ZrS$_2$ (Pca2$_1$, #29), +0.75% uniaxial strain along [100] by HSE06@PBE -> computed band gap 1.8 eV; vs measured: unstrained ZrS2 (phase not stated): band gap 1.68 eV (single crystal, 298 K, indirect, E perpendicular to c, optical transmission)
Ni$_3$Au$_3$Fe$_2$ (P$\bar{4}$m2, #115) by EAM (force field) -> lowest optical phonon at the zone centre (negative if imaginary) 72.33 cm⁻¹
rutile-type WO$_2$ by PBE -> volume 11 Å³ per atom; vs measured: WO2 (P21/c): volume 11.09 Å³/atom (diffraction)
In$_2$Sr (P6/mmm, #191) by PET-MAD-S 1.6 (machine-learned potential) -> elastic constant C44 25.35 GPa, Poisson's ratio (Hill average) 0.194, longitudinal speed of sound in a polycrystal 3.513 km/s, transverse speed of sound in a polycrystal 2.165 km/s, elastic Debye temperature 225.0 K